{"formula": "LiZn2InSe4", "sg": "I-42m", "case": "pressurized to 0.5 GPa", "xc": "DFT (LDA)", "directional harmonic mean hole mass ⟨1/m_h*⟩⁻¹ [m₀]": 0.308}
{"formula": "SrInBi", "sg": "P63/mmc", "xc": "DFT-PBE", "ΔH_f [eV/atom]": -0.46}
{"formula": "hafnium germanate (HfGeO4)", "sg": "Cmmm", "xc": "PET-OMat-S (machine-learned potential)", "cell volume per atom [Å³/atom]": 11.3, "measured": "HfGeO4 (I41/a): volume = 10.34 Å³/atom (diffraction)"}
{"formula": "HfNbTi2O8", "sg": "P-4m2", "xc": "DFT-PBE", "maximum site-projected spin moment [Bohr magnetons]": 0.306}
{"formula": "Se", "sg": "Pmma", "case": "+3% biaxial strain in the (001) plane", "xc": "r2SCAN+D3(BJ)", "lattice parameter along the a axis [angstrom]": 8.532, "b lattice parameter [angstrom]": 2.781, "c-axis lattice parameter [angstrom]": 4.071, "density ρ [g/cm³]": 5.431, "mean nearest-neighbour distance [angstrom]": 2.624, "shortest center-to-vertex distance in the Se coordination polyhedron [angstrom]": 2.624, "measured": "unstrained Se (γ): density = 4.82 g/cm³"}
{"formula": "purple plague (AuAl2)", "sg": "Fm-3m", "xc": "DFT (LDA)", "near-Fermi-level density of states (DOS, window half-width ≈ 0.2 eV) [states/eV per atom]": 0.308, "avg. Fermi velocity v_F [10⁵ m/s]": 10.84}
{"formula": "silicon dioxide (SiO2)", "sg": "Ima2", "case": "+0.75% biaxial strain parallel to (100)", "xc": "HSE06@PBE", "calculated energy band gap [eV]": 7.44, "measured": "unstrained SiO2 (amorphous): band gap = 8.9 eV (approximate)"}
{"formula": "PbZn4Se5", "sg": "Imm2", "xc": "vdW-DF2", "remark": "doubtful", "CBM effective mass [m₀]": 0.69}
{"formula": "CdZnS2", "sg": "P-4m2", "case": "-0.5% biaxial strain parallel to (110)", "xc": "SevenNet-l3i5 (machine-learned potential)", "E_strain [meV/atom]": 0.210, "average in-plane stress (tensile positive) [GPa]": -0.294}
{"formula": "CrMoN2", "sg": "P3m1", "case": "-3% uniaxial strain along [1-100]", "xc": "DFT-PBE", "cell volume per atom [Å³/atom]": 9.1}
{"formula": "CuInSn", "sg": "I4mm", "case": "pressurized to 2 GPa", "xc": "DFT-r2SCAN", "(V − V_0)/V_0 [%]": -3.179}
{"formula": "BaCaV2O6", "sg": "P4/mmm", "case": "on the lattice of SrCaV2O6", "xc": "DFT-PBE", "mean nearest-neighbour distance [angstrom]": 2.053, "mean Ba-site bond distance (CN = 12) [angstrom]": 2.767}
{"formula": "TiP2S6", "sg": "Fdd2", "xc": "DFT-HSE06", "calculated direct band gap [eV]": 2.458}
{"formula": "TiSnS2Se2", "case": "atomically thin sheet, +4.5% equibiaxial in-plane strain", "xc": "revPBE", "electronic DOS g(E_F) [states/eV per atom]": 0.240}
{"formula": "Mg3AsH3", "sg": "Pm-3m", "xc": "DFT (LDA)", "calculated energy band gap [eV]": 1.80}
{"formula": "K2ZrWO6", "sg": "P4/mmm", "xc": "PET-MAD-S 1.6 (machine-learned potential)", "elastic constant C44 [GPa]": 78.16}
{"formula": "In3Na5O4", "sg": "Pmm2", "case": "+1% uniaxial strain along [010]", "xc": "DFT-r2SCAN", "cell volume per atom [Å³/atom]": 17.9}
{"formula": "Pb2Sn2Se2TeS", "sg": "P4/mmm", "xc": "PET-MAD-S 1.6 (machine-learned potential)", "cell volume per atom [Å³/atom]": 29.3}
{"formula": "wurtzite GaAs", "sg": "P63mc", "case": "+2.4% uniaxial strain along [0001]", "xc": "MS2", "cell volume per atom [Å³/atom]": 23.3, "measured": "unstrained GaAs (F-43m): volume = 22.59 Å³/atom (diffraction)"}
{"formula": "Ti4AlSi3", "sg": "I4/mmm", "xc": "DFT-PBEsol", "ΔH_f [eV/atom]": -0.58}
{"formula": "Pb2WO5", "sg": "C2/m", "xc": "DFT-r2SCAN", "cell volume per atom [Å³/atom]": 17.7}
{"formula": "Sr2TiMnO6", "sg": "P4/mmm", "case": "uniaxial strain ε = -1.2% along [110]", "xc": "PET-OMat-S (machine-learned potential)", "remark": "not the ground state", "E_strain [meV/atom]": 1.323, "uniaxial tensile stress (negative in compression) [GPa]": -3.010}
{"formula": "tin(IV) sulfide (SnS2)", "case": "atomically thin sheet", "xc": "PBEsol+D3(BJ)", "calculated direct band gap [eV]": 1.770}
{"formula": "PbAsO3", "sg": "Fm-3m", "case": "pressurized to 4 GPa", "xc": "DFT-PBEsol", "cell volume per atom [Å³/atom]": 12.1}
{"formula": "Rb2CdHfSe4", "sg": "P-6m2", "case": "+1.5% biaxial strain parallel to (0001)", "xc": "optB88-vdW", "remark": "doubtful", "near-Fermi-level density of states (DOS, window half-width ≈ 0.2 eV) [states/eV per atom]": 0.581}
{"formula": "dicobalt silicide (Co2Si)", "sg": "Pnma", "case": "ferromagnetically ordered", "xc": "DFT (LDA)", "near-Fermi-level density of states (DOS, window half-width ≈ 0.4 eV) [states/eV per atom]": 0.998, "spin polarisation in the vicinity of the Fermi level [%]": -14.74, "maximum site-projected spin moment [Bohr magnetons]": 0.473}
{"formula": "NbMoS4", "sg": "P-6m2", "case": "uniaxial strain ε = -1.5% along [11-20]", "xc": "GFN1-xTB (tight binding)", "near-Fermi-level density of states (DOS, window half-width ≈ 0.2 eV) [states/eV per atom]": 0.729, "E_strain [meV/atom]": 1.333, "uniaxial tensile stress (negative in compression) [GPa]": -1.825}
{"formula": "WMoN2", "sg": "Imm2", "case": "-0.5% uniaxial strain along [100]", "xc": "DFT-r2SCAN", "remark": "doubtful: the average over energy may be far from the value at the Fermi level itself, and can even change the other way", "near-Fermi-level density of states (DOS, window half-width ≈ 0.2 eV) [states/eV per atom]": 0.416}
{"formula": "B2 TaMo", "xc": "PET-MAD-S 1.6 (machine-learned potential)", "ΔH_f [eV/atom]": -0.21}
{"formula": "Li5Cl4Br", "sg": "I4/mmm", "case": "pressurized to 16 GPa", "xc": "r2SCAN+rVV10", "cell volume per atom [Å³/atom]": 13.2}
{"formula": "Co2Pd3Si10", "sg": "I4/mmm", "xc": "SevenNet-l3i5 (machine-learned potential)", "remark": "doubtful: it relaxed to a cell whose proportions differ from the given one's by over 8%", "ΔH_f [eV/atom]": -0.35}
{"formula": "GdHgPb", "sg": "P63/mmc", "xc": "MACE-MPA-0 (machine-learned potential)", "cell volume per atom [Å³/atom]": 27.4}